First-principles data

Task: estimate the LAK result for half-Heusler MgPtSb in F-43m (-1% biaxial strain in the (110) plane).
Answer: calculated band gap 0.0 eV

Task: estimate the r²SCAN result for monoclinic Na3Ag2AuF6 in C2/m (+1.6% biaxial strain parallel to (001), zero out-of-plane strain) (remark: without LO-TO splitting).
Answer: top optical phonon 511 cm⁻¹

Q: What does r²SCAN give for triclinic ScIn2AuO6 in P-1?
A: The hole mass (harmonic mean over directions) is 1.810 m_e, the highest zone-centre vibration of the computed cell is 658.1 cm⁻¹ and the energy of mixing from Sc3AuO6 and In3AuO6 in the P-1 structure is 25.21 meV/atom.

Q: What does HSE give for tetragonal Mn2IrGe in P4/mmm?
A: The elastic constant C13 is 118.7 GPa, the elastic constant C33 is 212.9 GPa, the elastic constant C44 is 98.07 GPa, the largest spin moment on one atom is 4.080 μB, the Poisson's ratio (Hill average) is 0.290 and the longitudinal speed of sound in a polycrystal is 4.591 km/s.

Q: What does r²SCAN give for BCT-ZnO (+0.8% uniaxial deformation along [001])?
A: The calculated band gap is 1.2 eV.
Experimentally, unstrained ZnO (hexagonal, P63mc) has a band gap of 3.35 eV.

Task: estimate the PET-OMat-S+D3(BJ) (machine-learned potential) result for orthorhombic SiGeCl4 in Pmn2_1.
Answer: lowest optical phonon at the zone centre (negative if imaginary) 14.41 cm⁻¹

Task: estimate the PET-OMat-S (machine-learned potential) result for orthorhombic Al4PAs3 in Amm2 (remark: without LO-TO splitting).
Answer: top optical phonon 390 cm⁻¹

Q: What does GGA-PBEsol give for half-Heusler LuNiSb in F-43m (at 12 GPa) (remark: without LO-TO splitting)?
A: The top optical phonon is 233 cm⁻¹.

Q: What does r²SCAN+D3(BJ) give for Sr2Li2HfSe5 in C2/m?
A: The energy of formation is -1.9 eV per atom.

Task: estimate the HSE result for 3R-AgGaO2 (shear strain of +4.5% between the [11-20] and [0001] directions).
Answer: mean distance to the nearest neighbour 2.021 Å, shortest distance from Ga to its first shell of neighbours 1.996 Å and longest distance from Ga to its first shell of neighbours 2.000 Å

Q: What does r²SCAN give for Pd3Sn in Pmmn?
A: The volume is 16 Å³ per atom.
In experiments on Pd3Sn (Pm-3m), the volume is 15.71 Å³/atom (diffraction).

Q: What does optB88-vdW give for monoclinic Sn2ZrTiS4Se4 in C2/m?
A: The energy of formation is -0.9 eV per atom.

Q: What does r²SCAN+D3(BJ) give for monoclinic HfTiTe6 in Pm?
A: The energy of formation is -0.7 eV per atom.

Task: estimate the r²SCAN result for tetragonal TiCr3Al2 in P4/mmm (remark: doubtful).
Answer: volume 14 Å³ per atom

Q: What does DFT-LDA give for cubic Y3AlO in Pm-3m?
A: The density of states within about 0.2 eV of the Fermi level is 0.507 states/eV per atom.

Task: estimate the MEAM (force field) result for CuPt4 in I4/m (+1.6% biaxial strain in the (001) plane).
Answer: energy relative to the unstrained cell 3.557 meV/atom and mean in-plane stress, positive in tension 2.385 GPa